First-principles data

## alpha-quartz germanium dioxide (P3121)
DFT (PBE) results
V/N: 14.4 Å³/atom
measured: volume = 13.53 Å³/atom (diffraction)

## TiNbGe2Si2 (F222)
PET-OMAD-S (machine-learned potential) results
V/N: 14.9 Å³/atom